Simulation summary

At the GGA-PBE level, an isolated sheet of ordered W0.5Mo0.5O3 (space group Pmn2_1, orthorhombic) (3 layers) (remark: doubtful) shows an electron affinity of 6.9 eV.
According to GGA-PBE, the (100) surface of IrSbTe (space group Pca21) (12.8 Å film) has an ionization energy of 4.7 eV.
At the PBEsol+D3(BJ) level, a (110) slab of LaSO (space group Cmce, orthorhombic) (13.4 Å film) shows a computed smallest direct gap of 1.783 eV.
At the GGA-PBE level, a neutral vacant nitrogen site (site 2 of 3) in YSc4N5 (space group R-3m, rhombohedral) (30-atom cell, from the pure elements) (remark: doubtful: it includes the strain energy of another functional's geometry) shows a formation energy of 3.2 eV.
According to HSE06 hybrid DFT, Ca3Ag3AsP2 (space group P-6) (remark: doubtful: it includes the strain energy of another functional's geometry) has an energy of mixing from CaAgAs and CaAgP in the P-62m structure of 4.952 meV/atom.
According to GGA-PBEsol, a (10-10) slab of TiWGe (space group P-62m, hexagonal) (6.1 Å film) has a density of states within about 0.2 eV of the Fermi level of 0.945 states/eV per atom.
According to GGA-PBE, a (11-20) slab of wurtzite boron nitride (7.7 Å film) has a surface energy of 2.2 J/m².
As measured, GeSe (Pnma) has an electron affinity of 4.27 eV (ionisation energy less the band gap). At the DFT-LDA level, an isolated sheet of orthorhombic germanium(II) selenide (1 layer) shows an electron affinity of 3.7 eV.
According to GGA-PBE, an aluminum-for-silicon substitution (site 2 of 4) in silicon(IV) oxide (space group C2, monoclinic) (25% Al) has a net spin moment of the cell of 1 μB and a largest spin moment on one atom of 0.227 μB.
According to GGA-PBEsol, a neutral arsenic-on-indium antisite defect in CuPt-ordered In0.5Ga0.5As (space group R3m, rhombohedral) (28-atom cell) has a mean outward shift of the defect site's first shell of neighbours of -0.017 Å and a largest shift of a host atom of 0.098 Å.
At the GGA-PBEsol level, the (11-20) surface of MgGeN2 (space group P3m1) (8.0 Å film) shows an ionization energy of 4.9 eV.
At the GGA-PBE level, YPb2TaO6 (space group Amm2) shows a lowest optical phonon at the zone centre (negative if imaginary) of 44.85 cm⁻¹.
Measurements on C (diamond) find a smallest direct gap of 7.3 eV (E0' transition). At the PBE0@PBE level, carbon (space group Ia-3, cubic) shows a computed smallest direct gap of 4.310 eV.
At the SevenNet-l3i5 (machine-learned potential) level, an isolated sheet of ordered MgI0.75Br1.25 (remark: doubtful: the cell and its end members may not have kept one structure) shows an energy of mixing from MgI2 and MgBr2 as such sheets of 13.40 meV/atom.
According to GGA-PBEsol, the (100) surface of HfTiO4 (space group C2) (7.3 Å film) has a surface energy of 1.0 J/m².
At the PBE+D3(BJ) level, a (010) slab of ordered In0.5Al0.5BSb2 (space group Cm, monoclinic) (4.0 Å film) shows an ionization energy of 5.0 eV.
Experimentally, SrS (Fm-3m) has a smallest direct gap of 4.83 eV (NaCl structure, 2 K, at X). At the PBE+D3(BJ) level, B1 strontium monosulfide shows a computed smallest direct gap of 3.304 eV.
At the HSE06@PBE level, the (001) surface of SiGe (space group Pmma) (16.5 Å film, hydrogen-capped) shows an ionization energy of 4.9 eV.
According to HSE06@PBE, an isolated sheet of Sb2Se2Te (space group R3m, rhombohedral) (1 layer) (remark: doubtful) has an electron affinity of 4.0 eV.
Measurements on the (110) surface of Ta (Im-3m) find a work function of 4.8 eV (bcc, single crystal, (110) face, thermionic emission). At the rVV10 level, a (110) slab of body-centered cubic elemental tantalum (18.5 Å film) shows a work function of 5.0 eV.
According to rigid-ion Morse (force field), MgZn2SiO5 (space group P4/nmm, tetragonal) has a shear modulus (Hill average) of 74.48 GPa, a Young's modulus (Hill average) of 192.3 GPa, an elastic constant C11 of 273.7 GPa, an elastic constant C12 of 70.69 GPa, an elastic constant C13 of 123.3 GPa and an elastic constant C33 of 198.7 GPa.
According to PET-MAD-S 1.6 (machine-learned potential), a (010) slab of ordered NbW0.5Mo0.5 (space group Cmmm, orthorhombic) (6.8 Å film) has a surface energy of 2.7 J/m².
According to PBE+D3(BJ), an isolated sheet of Si2CO2 (space group I-4m2, tetragonal) (2 layers) has a mean distance to the nearest neighbour of 1.716 Å, a height between the outermost atoms of 10.10 Å and a mean spacing of the layers of 6.240 Å.
According to HSE06 hybrid DFT, InScO3 (space group C2/m, monoclinic) has a computed smallest direct gap of 4.642 eV.